Simulation summary

Task: estimate the DFT-r2SCAN result for tetragonal Mg4Au5Ge (space group P4/mmm).
Answer: volume per atom 17.6 Å^3/atom

Q: What does DFT-r2SCAN give for trigonal La14Co3Au6 (space group P3m1)?
A: The volume per atom is 29.5 Å^3/atom.

Task: estimate the DFT-r2SCAN result for Li2B24C (space group P-4n2).
Answer: volume per atom 7.2 Å^3/atom

Task: estimate the DFT-r2SCAN result for tetragonal Ca3VPd12 (space group P4/mmm).
Answer: volume per atom 16.4 Å^3/atom

Q: What does DFT-r2SCAN give for LiMgGa4 (space group P-6m2)?
A: The volume per atom is 17.8 Å^3/atom.

Task: estimate the DFT-r2SCAN result for monoclinic La4CoSn (space group C2/m).
Answer: volume per atom 30.0 Å^3/atom

Q: What does DFT-r2SCAN give for orthorhombic Sr3PtAg (space group Cmmm)?
A: The volume per atom is 35.6 Å^3/atom.

Q: What does DFT-r2SCAN give for monoclinic BiSb3O9 (space group P21/m)?
A: The volume per atom is 12.7 Å^3/atom.

Task: estimate the DFT-r2SCAN result for monoclinic TiW4Cr (space group C2/m).
Answer: volume per atom 15.2 Å^3/atom

Q: What does r²SCAN+rVV10 give for Zr(BH4)4 (space group P-43m)?
A: The volume per atom is 9.1 Å^3/atom.
Experimentally, it has a volume of 9.48 Å³/atom (100 K, diffraction).

Task: estimate the DFT-r2SCAN result for NaGdP2S6 (space group P-1).
Answer: volume per atom 23.0 Å^3/atom

Task: estimate the r²SCAN+rVV10 result for C32H20Cu2Mo4N4O17 (space group P-1).
Answer: volume per atom 10.5 Å^3/atom